DFT results

With PBEsol, we obtain for Na2FeO3 (Cmc21) (-0.5% biaxial strain in the (001) plane) an a-axis lattice constant of 10.17 Å, a cell length b of 6.451 Å, a cell parameter along the c axis of 5.092 Å, a crystal density of 2.978 g/cm3, a mean NN distance of 1.924 Å and a minimum distance from Na to its nearest neighbors of 2.286 Å.
Calculations on YBi$_2$O$_4$Cl (P4/mmm) with PBEsol yield an a-axis lattice constant of 3.844 Å, a cell parameter along the c axis of 8.836 Å, a crystal density of 7.710 g/cm3 and a mean NN distance of 2.380 Å. As measured, it has a = 3.85, c = 8.884 Å (synchrotron powder XRD).
Calculations on TaNbO$_5$ (I4mm) with PBE yield an a-axis lattice constant of 5.280 Å, a cell parameter along the c axis of 9.638 Å, a crystal density of 4.374 g/cm3 and a mean NN distance of 1.916 Å.
With PBEsol, we obtain for ZnCo$_2$Ge (Fm-3m) (pressurized to 8 GPa) an a-axis lattice constant of 5.592 Å, a crystal density of 9.719 g/cm3, a mean NN distance of 2.421 Å and a ⟨d$_{NN}$⟩ (Zn site, 8-fold coordination) of 2.421 Å. Experimentally, ZnCo2Ge (MnCu2Al type, Fm-3m) at ambient pressure has a = 5.74 Å.
Calculations on InAl2Sb3 (P1) (+1.5% uniaxial strain along [001]) with r²SCAN yield an a-axis lattice constant of 4.440 Å, a cell length b of 7.828 Å, a cell parameter along the c axis of 11.78 Å, a crystal density of 4.694 g/cm3, a mean NN distance of 2.700 Å and a minimum distance from Sb to its nearest neighbors of 2.648 Å.
With PBEsol, we obtain for ordered Hg$_{0.5}$Zn$_{0.5}$S (P3m1) an a-axis lattice constant of 3.953 Å, a cell parameter along the c axis of 13.14 Å, a crystal density of 6.162 g/cm3, a mean NN distance of 2.394 Å, a minimum distance from S to its nearest neighbors of 2.304 Å and a longest S–neighbour distance in the first coordination sphere of 2.518 Å.
With LDA, we obtain for Sr$_2$MoCrO$_6$ (P4/mmm) (biaxial ε$_∥$ = +1%, (001) plane) (remark: not the ground state) an a-axis lattice constant of 3.908 Å, a cell parameter along the c axis of 7.585 Å, a crystal density of 6.010 g/cm3, a mean NN distance of 2.059 Å, a minimum distance from Mo to its nearest neighbors of 1.913 Å and a longest Mo–neighbour distance in the first coordination sphere of 1.954 Å.
Calculations on Si$_5$C$_3$ (Pm) with r²SCAN yield an a-axis lattice constant of 5.733 Å, a cell length b of 3.176 Å, a cell parameter along the c axis of 5.891 Å, a crystal density of 2.883 g/cm3, a mean NN distance of 1.842 Å and a conventional unit cell angle β of 108.7 degrees.
Calculations on CoAg2Cu (Pmm2) (+3% biaxial strain in the (001) plane) with PBEsol yield an a-axis lattice constant of 2.741 Å, a cell length b of 4.569 Å, a cell parameter along the c axis of 4.586 Å, a crystal density of 9.780 g/cm3, a mean NN distance of 2.616 Å and a minimum distance from Co to its nearest neighbors of 2.621 Å.
With PBE+D3(BJ), we obtain for ZrSnTe4 (P3m1) (+0.8% biaxial strain in the (0001) plane) an a-axis lattice constant of 4.035 Å, a cell parameter along the c axis of 13.01 Å, a crystal density of 6.522 g/cm3, a mean NN distance of 2.927 Å, a minimum distance from Te to its nearest neighbors of 2.912 Å and a longest Te–neighbour distance in the first coordination sphere of 2.949 Å.
With PBE, we obtain for LaYAl2O6 (Imm2) (+0.5% biaxial strain in the (001) plane) an a-axis lattice constant of 5.367 Å, a cell length b of 7.590 Å, a cell parameter along the c axis of 5.344 Å, a crystal density of 5.763 g/cm3, a mean NN distance of 2.002 Å and a minimum distance from O to its nearest neighbors of 1.915 Å.
With PBE, we obtain for Ag$_9$InSnSb (P4mm) an a-axis lattice constant of 4.237 Å, a cell parameter along the c axis of 12.97 Å, a crystal density of 9.453 g/cm3 and a mean NN distance of 2.995 Å.